Simulation summary

## NaCd2GaSeS3 (Cm)
r2SCAN results
static k value: 8.5

## cubic BaSr3Pd (Pm-3m)
PBEsol results
compression modulus: 20 GPa

## Hf8Al3Pb (P422)
PET-OMat-S (machine-learned potential) results
Hill shear modulus: 59.88 GPa
polycrystalline Young's modulus (Hill): 150.9 GPa
maximum zone-centre phonon frequency ω_max of the modelled cell: 353.1 cm-1
energy of mixing ΔE_mix (reference states: Hf2Pb and Hf2Al, both in space group I4/mcm): -33.25 meV per atom
Hill-averaged Poisson ratio: 0.260
longitudinal wave speed cL in a polycrystal: 4.053 km/s

## Cs2VI3F (Immm), +2% uniaxial strain along [010]
HSE06 results
computed band gap Eg: 2.85 eV

## Hf2BiN (P63/mmc)
r2SCAN results
formation energy per atom: -0.87 eV/atom

## hexagonal VRuGe (P-6m2)
PBEsol results
frequency of the lowest Γ-point optical mode (negative values denote imaginary frequencies): 79.61 cm-1
phonon-limited in-plane resistivity ρab at 300 K: 48.44 μΩ·cm
ρph(300 K) along c: 34.44 μΩ·cm
λep: 0.912
electron mean free path λ (300 K): 2.331 nm

## triclinic Rb3LuBr4Cl2 (P-1)
PBEsol results
formation energy per atom: -2.02 eV/atom

## Li2O (Pnma)
rigid-ion Morse (force field) results
atomic volume: 7.8 Å³ per atom
observed: Li2O (Fm-3m): volume 8.18 Å³/atom (diffraction)

## cubic Y3InO (Pm-3m)
r2SCAN results
formation energy per atom: -1.61 eV/atom

## Ta2NbWMo2 (Cmmm)
r2SCAN results
intrinsic resistivity at 300 K: 5.3 μΩ·cm

## tetragonal LaAu2Si2 (I4/mmm)
HSE06 results
density of states within about 0.2 eV of the Fermi energy: 0.319 states/eV per atom

## LaPdGeC (P4/nmm)
PBEsol results
intrinsic resistivity at 300 K: 46.5 μΩ·cm

## trigonal CrHfWN3 (P3m1), using the CrTiWN3 cell parameters
PBEsol results
frequency of the lowest Γ-point optical mode (negative values denote imaginary frequencies): 129.7 cm-1

## orthorhombic Sb2Te5 (Fdd2)
PBEsol results
remark: doubtful
mean clamped-ion dielectric constant: 20.41
zero-frequency electronic refractive index (directional average): 4.518

## rhombohedral Y2CrN (R-3m)
HSE12s results
compression modulus: 67 GPa

## Hf3CN2 (Immm)
BEEF-vdW results
density of states within about 0.2 eV of the Fermi energy: 0.260 states/eV per atom